Calculated properties

[r2SCAN meta-GGA] LaRu₂Si₂ [I4/mmm]: resistivity at 300 K of a square wire 8 nm wide in r2SCAN = 20.6 μΩ cm
[r²SCAN, for the best-conducting or the mean polarisation] Na₁₁Hg₂Cd₂ [Cmm2]: energy of the lowest plasmon for the best-conducting or the mean polarisation = 6.90 eV
[r2SCAN meta-GGA] LiSrH₂I [Cmcm]: highest vibration at Γ, without the longitudinal shift = 1027 cm⁻¹, frequency of the strongest infrared line = 896 cm⁻¹, share of the strongest infrared line in the strength of all = 28 %, strength of the strongest infrared line = 1789 km/mol per formula unit, strength per volume of all the infrared lines = 60.06 km/mol per Å³
[r2SCAN meta-GGA] 2H-CuAlO₂: density = 5.14 g/cm³, energy above competing phases = -29 meV/atom, cohesive energy = 5.58 eV/atom; vs experimental value: CuAlO2 (delafossite, R-3m): density 5.06 g/cm³
[r²SCAN+rVV10] MnBr₃ [P1̄]: volume = 27 Å³ per atom
[r²SCAN+rVV10] cubic double perovskite Ba₂ScTaO₆: computed least direct gap = 3.64 eV; vs experimental value: band gap 4.66 eV (powder, diffuse reflectance)
[r²SCAN+rVV10] NaTa3O7 [I-4m2]: width of the clear window above the lowest plasmon = 1.59 eV, width of the hyperbolic range of photon energy = 1.30 eV, chroma C* = 48, lightness L* = 64, redness a* = 1, yellowness b* = 48
[phonons alone in r²SCAN, at 300 K] Ti₃Tc₃BP₂ [P6̄2m]: mean free path of electrons at 300 K in r2SCAN = 15.2 nm
[r²SCAN+rVV10] In2Ge3Se2Cl2 [Cm]: formation energy = -0.6 eV per atom
[r²SCAN+D4] HfTiCl₄ [P1]: magnetic moment = 0.1 μB per atom
[r2SCAN meta-GGA] ScZr₃Ni₂ [Pmc2₁]: volume = 19 Å³ per atom
[r²SCAN+rVV10] orthorhombic PdSe2 [Pbca]: formation energy = -0.3 eV per atom